Calculated properties

Co6Ge5Al (space group No. 65) by PBEsol → density of states within about 0.4 eV of the Fermi level 0.622 states/eV per atom, spin polarisation near the Fermi level -33.17 %, shear modulus (Hill average) 49.92 GPa, Young's modulus (Hill average) 137.3 GPa, largest spin moment on one atom 0.740 μB, Poisson's ratio (Hill average) 0.375
B8P6SbAs (space group No. 38), -1.2% uniaxial strain along [001] by r²SCAN → hole mass (harmonic mean over directions) 0.275 m_e, energy relative to the unstrained cell 1.745 meV/atom, uniaxial stress, positive in tension -3.583 GPa
ZrGa2-type TiAl2, at 4.5 GPa by HSE06 → computed band gap 0.0 eV
CdBi2O4 (space group C2/m) by PBEsol → bulk modulus 55 GPa
Au2CuPbTe4 (space group No. 121) by PET-MAD-S 1.6 (machine-learned potential) → elastic constant C44 15.66 GPa, Poisson's ratio (Hill average) 0.407, longitudinal speed of sound in a polycrystal 2.841 km/s, transverse speed of sound in a polycrystal 1.124 km/s, elastic Debye temperature 120.3 K
RbZn4P3 (space group No. 166) by MACE-MPA-0 (machine-learned potential) → shear modulus (Hill average) 22.36 GPa, Young's modulus (Hill average) 57.63 GPa, elastic constant C11 93.38 GPa, elastic constant C12 39.64 GPa, elastic constant C13 24.11 GPa, elastic constant C33 60.95 GPa
BAsH5Br (space group No. 36) by r2SCAN+D3(BJ) → volume 15 Å³ per atom
MoCoPt2 (space group Pmm2), spins parallel by AM05 → magnetic moment 0.5 μB per atom
GaCoF6 (space group No. 148), on the lattice of CrCoF6 by PBEsol → largest spin moment on one atom 3.088 μB
alpha-NbO2, +1% biaxial strain in the (001) plane by PBEsol (remark: without LO-TO splitting) → highest zone-center phonon 733 cm⁻¹
C2H5O3Re (space group No. 14), at 6 GPa by r2SCAN+D3(BJ) (remark: doubtful) → electron effective mass 2.60 electron masses
MoRu2 (space group C2/m), +3% uniaxial strain along [100], other dimensions held by PET-OMat-S (machine-learned potential) → energy relative to the unstrained cell 16.11 meV/atom, uniaxial stress, positive in tension 11.44 GPa
PbMn2Cl6 (space group No. 162), +1% uniaxial strain along [0001] by PBEsol → largest spin moment on one atom 4.399 μB, magnetocrystalline anisotropy (positive for an easy axis) -0.043 meV/atom, magnetocrystalline anisotropy per volume (positive for an easy axis) -0.275 MJ/m³, orbital moment of the most magnetic element 0.005 μB, energy relative to the unstrained cell 0.150 meV/atom, uniaxial stress, positive in tension 0.263 GPa
CaCd (space group No. 227) by TPSS (remark: doubtful: it includes the strain energy of another functional's geometry) → energy relative to the Pnma structure 74.16 meV/atom
Hf2Zr2O (space group No. 123) by HSE06 (remark: doubtful: it includes the strain energy of another functional's geometry) → formation energy -1.1 eV per atom
Hg2Li2SrP2 (space group No. 166) by rSCAN (remark: doubtful: it includes the strain energy of another functional's geometry) → formation energy -0.5 eV per atom
Ta2CrGe3C6 (space group No. 156) by PBEsol+SOC → magnetic moment 0.2 μB per atom
Mn3STe2 (space group No. 44) by PBEsol (remark: not the ground state) → magnetic moment 2.4 μB per atom
NaNbS2 (space group P-6m2), -2% biaxial strain in the (0001) plane by HSE06 → computed smallest direct gap 2.129 eV, hole mass (harmonic mean over directions) 0.639 m_e, energy relative to the unstrained cell 9.962 meV/atom, mean in-plane stress, positive in tension -4.628 GPa
Ag2ScAlSTe3 (space group No. 1) by MACE-MPA-0 (machine-learned potential) → formation energy -0.6 eV per atom
Hf4TeS (space group No. 187), P-6m2 order with 50% unlike pairs by PET-OMAD-S (machine-learned potential) → shear modulus (Hill average) 64.74 GPa, Young's modulus (Hill average) 163.6 GPa, elastic constant C11 165.9 GPa, elastic constant C12 72.83 GPa, elastic constant C13 84.19 GPa, elastic constant C33 243.2 GPa
BaTiAs2O8 (space group No. 147), +1.5% biaxial strain in the (0001) plane by ωB97X → computed band gap 9.7 eV
Hf4Si5Ge3 (space group No. 8) by optB88-vdW (remark: doubtful: it includes the strain energy of another functional's geometry) → formation energy -0.4 eV per atom
C14H24N2NiO15P4 (space group No. 15), at 0.5 GPa by HSE06 → largest spin moment on one atom 1.718 μB
MoSnPt3Se10 (space group P3m1) by GFN1-xTB (tight binding) → lowest optical phonon at the zone centre (negative if imaginary) -114.3 cm⁻¹
Zr4MoGe3 (space group I4/mcm) by PET-MAD-S 1.6 (machine-learned potential) → shear modulus (Hill average) 62.07 GPa, Young's modulus (Hill average) 160.0 GPa, elastic constant C11 238.2 GPa, elastic constant C12 94.71 GPa, elastic constant C13 57.59 GPa, elastic constant C33 243.0 GPa
KZrS2 (space group No. 166) by PET-OMAD-S (machine-learned potential) → elastic constant C44 40.08 GPa, Poisson's ratio (Hill average) 0.256, longitudinal speed of sound in a polycrystal 5.391 km/s, transverse speed of sound in a polycrystal 3.087 km/s, elastic Debye temperature 366.2 K
Cd3Hg2Zn3S8 (space group No. 156), -1.5% uniaxial strain along [0001], other dimensions held by r²SCAN → computed smallest direct gap 1.052 eV
Co2CuAl3 (space group No. 123), +1.5% biaxial strain in the (100) plane by PBEsol → volume 12 Å³ per atom
C8H24In2N2 (space group P21/c) by LDA → volume 8 Å³ per atom
rock-salt InN by HSE06 → volume 12 Å³ per atom; vs observed: InN (P63mc): volume = 15.39 Å³/atom (diffraction)
C14H12N2S4 (space group No. 2), at 2 GPa by M06 → computed band gap 2.3 eV